Calculated properties

Ta2O5 in Cmmm by PW91 (remark: doubtful) -> mean electron effective mass 0.42 electron masses
nickel thallium gallium oxide Ni2TlGaO5 in Cmcm by PBE+U -> formation energy -1.40 eV per atom
SnGe5Se2Te4 in Cm, uniaxial strain ∥ [001]: +1% by HSE06@PBE -> calculated band gap 0.70 eV
vanadium cobalt silicide VCoSi in F-43m by PET-OMat-S (machine-learned potential) -> longitudinal speed of sound in a polycrystal 7.436 km/s, transverse speed of sound in a polycrystal 4.082 km/s, elastic Debye temperature 572.2 K
platinum cobalt boride Pt3CoB4 in Pm by r²SCAN -> calculated band gap 0.00 eV
ordered PtNi3Ge0.5Si3.5 in Pm, at a pressure of 10 GPa by GGA-PBE -> density of states within about 0.4 eV of the Fermi level 0.282 states/eV per atom
SiO2 in Fd-3m, -2.4% uniaxial strain along [111] by PET-OMAD-S+D3(BJ) (machine-learned potential) -> energy relative to the unstrained cell 6.065 meV/atom, uniaxial stress, positive in tension -4.742 GPa
rubidium lithium manganese fluoride RbLiMnF6 in Imma by PBE+U -> lattice constant a 7.030 Å, lattice constant b 7.452 Å, lattice constant c 10.46 Å
2H-WS2, (0001) plane strained biaxially by +3% by LDA -> volume 17.9 Å³ per atom [experiment: unstrained WS2 (P63/mmc): volume 17.68 Å³/atom (diffraction)]
CsCl-type PtAl by GGA-PBEsol -> volume 14.3 Å³ per atom
yttrium chloride YCl3 in P6_3/m, at a pressure of 1 GPa by MACE-MPA-0 (machine-learned potential) -> volume 24.1 Å³ per atom [experiment: YCl3 (C2/m) at ambient pressure: volume 31.05 Å³/atom (diffraction)]
CdCl2 in R-3m by HSE -> calculated band gap 4.56 eV [experiment: band gap 6.4 eV (single crystal, near-normal-incidence reflectance)]
L12 PtNi3 in Pm-3m by GGA-PBE -> net magnetic moment 0.59 μB per atom [experiment: saturation moment per atom 0.415 μB (Cu3Au type, 0 K, ordered state)]
ordered Ca0.5Sr0.5Ti0.5Zr0.5O3 in F-43m by GGA-PBEsol (remark: without LO-TO splitting) -> highest zone-center phonon frequency 864 cm⁻¹
intermetallic Ni2Pd in P-6m2 by SevenNet-l3i5 (machine-learned potential) (remark: without LO-TO splitting) -> highest zone-center phonon frequency 303 cm⁻¹
PtPdSi2 in P21/m, -1% biaxial strain in the (010) plane by GGA-PBEsol -> volume 14.6 Å³ per atom
B2 TiRh in Pm-3m by r2SCAN+rVV10 -> density of states within about 0.2 eV of the Fermi level 1.387 states/eV per atom
hafnium oxide HfO2 in Pca2_1 by GGA-PBE -> volume 11.1 Å³ per atom [experiment: HfO2 (P21/c): volume 11.53 Å³/atom (diffraction)]
fcc Co by revPBE -> net magnetic moment 1.67 μB per atom [experiment: saturation moment per atom 1.7 μB (close-packed cubic)]
ordered InSb0.75P0.25 in P-43m, uniaxial strain ∥ [110]: +1.5% by MACE-MPA-0+D3(BJ) (machine-learned potential) (remark: without LO-TO splitting) -> highest zone-center phonon frequency 287 cm⁻¹
titanium cadmium silicide Ti2CdSi in I4/mmm by GGA-PBE (remark: doubtful: it includes the strain energy of another functional's geometry) -> energy relative to the Pmmm order 9.323 meV/atom
Pb6Sn2Se3Te5 in Amm2, +0.5% biaxial strain in the (001) plane by GGA-PBEsol -> volume 31.2 Å³ per atom
cesium thallium fluoride Cs4TlF5 in C2/m by GGA-PBE -> volume 27.4 Å³ per atom
calcium yttrium chromium oxide CaY2CrO6 in R-3 by GGA-PBEsol -> lattice constant a 5.682 Å, lattice constant c 13.36 Å, density 4.880 g/cm³, mean distance to the nearest neighbour 2.015 Å, shortest distance from Cr to its first shell of neighbours 1.919 Å, longest distance from Cr to its first shell of neighbours 1.919 Å
intermetallic Ti2Ag in I4/mmm, +3% strain along the [110] axis, no transverse cell relaxation by LDA -> lowest optical phonon at the zone centre (negative if imaginary) 123.8 cm⁻¹
Na2RuO3 in C2/m by GGA-PBE -> density of states within about 0.4 eV of the Fermi level 0.409 states/eV per atom, spin polarisation near the Fermi level -59.31 %, largest spin moment on one atom 1.393 μB
lanthanum lutetium aluminum oxide LaLuAl2O6 in P-3m1, (11-20) plane strained biaxially by +0.75% by MACE-MPA-0 (machine-learned potential) -> volume 12.5 Å³ per atom
lithium silver antimonide Li2AgSb in Cmcm, (001) plane strained biaxially by +0.8% by LDA -> volume 19.2 Å³ per atom [experiment: unstrained Li2AgSb (F-43m): volume 17.83 Å³/atom (diffraction)]
tantalum niobium sulfide TaNbS5 in P1 by MACE-MPA-0+D3(BJ) (machine-learned potential) -> formation energy -0.76 eV per atom
ordered Nb0.25Ta0.75Si in Pmmm by LDA (remark: doubtful: it includes the strain energy of another functional's geometry) -> formation energy -0.32 eV per atom
TiGeN2O in Cc, +0.75% shear, axes [001] and [100] by r²SCAN -> mean electron effective mass 2.14 electron masses
gold gallium chloride AuGaCl4 in C2/m by MACE-MPA-0+D3(BJ) (machine-learned potential) -> lowest optical phonon at the zone centre (negative if imaginary) -36.28 cm⁻¹